Compound & Space group & System & measured & Theory & Remark & Result \\
\hline
Ti-Ru-Fe compound Ti5RuFe4 & #123 & (110)-oriented surface, film 8.3 angstroms in thickness & - & PBEsol & - & mean distance to the nearest neighbour 2.452 Å; distance between the film's outermost nuclei 6.357 Å; shortest distance between two atoms 2.346 Å \\
In6Al4P7NAs2 & Pm & - & - & PET-OMAD-S (machine-learned potential) & - & highest zone-centre vibration of the computed cell 507.5 cm⁻¹ \\
Au-Ag-Ga compound Au5AgGa & #123 & neutral Au vacancy (12-fold site), simulation box of 28 atoms & - & PBEsol & - & density of states within about 0.4 eV of the Fermi level 0.321 states/eV per atom \\
Sr-Pd-Ag compound Sr2PdAg & #225 & (110)-oriented surface, film 13.2 angstroms in thickness & - & PBEsol & - & surface energy 0.60 J/m2 \\
Y-Zn-Ga compound Y3Zn2Ga & #164 & neutral Zn vacancy, simulation box of 36 atoms & - & r²SCAN & - & density of states within about 0.4 eV of the Fermi level 0.713 states/eV per atom \\
Pd5Au4Bi & P4/mmm & (110) surface, 4.7 Å film & - & HISS & doubtful & work function 5.04 eV \\
Y-Au-Ag compound Y2AuAg3 & #99 & (110)-oriented surface, film 10.4 angstroms in thickness & - & r²SCAN & - & work function 3.63 eV \\
Sr-Sc-Ni compound SrSc4Ni5 & #123 & (110)-oriented surface, film 9.0 angstroms in thickness & - & PBEsol & - & surface energy 1.18 J/m2 \\
Mo5VTa6C2N6 & #8 & near configuration & - & HSE06 & doubtful: it includes the strain energy of another functional's geometry & interaction energy of the pair (negative for attraction) -0.824 eV \\
Sc-Pd-Sn compound ScPd2Sn & - & (10-10) film, film thickness ~12 Å, plane indexed on the ordered lattice, Ag replacing the outermost Pd atoms & - & PBEsol & - & work function 3.83 eV \\
Ga3NPSb (010) & #8 & film 7.5 angstroms in thickness & - & PBEsol & - & surface energy 0.52 J/m2 \\
ZrNb4VN6 (zirconium niobium vanadium nitride) & #146 & neutral N vacancy (site 1 of 2), simulation box of 48 atoms & - & HSE06 & - & density of states within about 0.4 eV of the Fermi level 0.251 states/eV per atom \\
Pb2SeTe & C2/m & neutral Se vacancy (site 1 of 2), 36-atom cell & - & r²SCAN & - & mean outward shift of the defect site's first shell of neighbours -0.018 Å; largest shift of a host atom 0.306 Å \\
TaRu5Si4 (tantalum ruthenium silicide) & #123 & - & - & SG4 & doubtful & density of states within about 0.2 eV of the Fermi level 0.335 states/eV per atom \\
Ru-Rh compound RuRh4 & #12 & - & - & r²SCAN+rVV10+SOC & - & volume 13.6 Å³/atom \\
CuCdAlTe3 (copper cadmium aluminum telluride) & #8 & (010)-oriented surface, film 6.5 angstroms in thickness & - & PBEsol & - & surface energy 0.36 J/m2 \\
Ag9Cu9Al16In2 & Cm & far pair & - & r²SCAN & - & shortest distance between the two In atoms 5.132 Å \\
La-Co-In compound LaCoIn5 & #123 & neutral In on the Co site, simulation box of 28 atoms & - & AM05 & - & density of states within about 0.4 eV of the Fermi level 0.494 states/eV per atom \\
V2Ir3Al & P4/mmm & (110) surface, 7.9 Å film & - & HSEsol+SOC & - & calculated band gap 0.00 eV \\
Sc6BiO12 (scandium bismuth oxide) & #148 & - & - & PBEsol & - & density of states within about 0.4 eV of the Fermi level 0.564 states/eV per atom \\
Sc3PdAg3O8 & C2/m & neutral Ag vacancy (site 2 of 2), 30-atom cell & - & r²SCAN+D3(BJ) & - & calculated widest gap near the Fermi level 1.384 eV; calculated gap between filled and empty levels 0.000 eV \\
Ti3In & Fm-3m & - & - & PBEsol & - & volume 17.5 Å³/atom \\
RhPoBr & C2/m & sheet, 1 layer & - & r²SCAN+D3(BJ) & - & electron affinity 3.97 eV \\
Rh2ZnB (rhodium zinc boride) & #11 & neutral Rh on the Zn site, relative to the pure elements, supercell of 32 atoms & - & HSE06 & doubtful: it includes the strain energy of another functional's geometry & formation energy 1.50 eV \\
AgBSe2 & - & (110) film, about 8 Å thick (on the ordered crystal's own axes), with Te for the outermost Se & - & sX-LDA & - & calculated smallest direct gap 1.924 eV \\
Ni-Cu compound NiCu & - & (001) film, t_film ≈ 8 Å, surface ∥ parent {10-11}_hex, Pt replacing the outermost Cu & - & r²SCAN & doubtful: the cells may differ in a second way, such as a distortion that only some of them made, so their differences needn't come from the stated change & work function 5.46 eV \\
AlCaSiO4F & #15 & - & a = 6.435 Å (single crystal, single-crystal synchrotron XRD, on the paper's own axes) & r²SCAN & - & lattice constant a 6.445 Å; lattice constant b 8.503 Å; lattice constant c 6.923 Å \\
NiAu & - & (001) film, about 14 Å thick, with Pd for the outermost Au & - & r²SCAN & - & work function 4.71 eV \\
UAsSb & P4/nmm & - & a = 4.152, c = 8.463 Å (Cu2Sb type, X-ray diffraction) & PBEsol & - & lattice constant a 4.083 Å; lattice constant c 8.201 Å \\
MoW3S6Se2 & #44 & Cl-on-Se substitution, substitution level 1/4 & - & r²SCAN+D3(BJ) & - & substitution energy 0.96 eV \\
Ba-Mg-Au compound Ba3Mg4Au4 & #71 & neutral interstitial B, relative to the pure elements, supercell of 33 atoms & - & r²SCAN & - & formation energy 1.78 eV \\
Y-Rh-Sn compound YRh2Sn & #194 & (10-10)-oriented surface, film 7.7 angstroms in thickness & - & PBEsol & - & density of states within about 0.2 eV of the Fermi level 0.785 states/eV per atom \\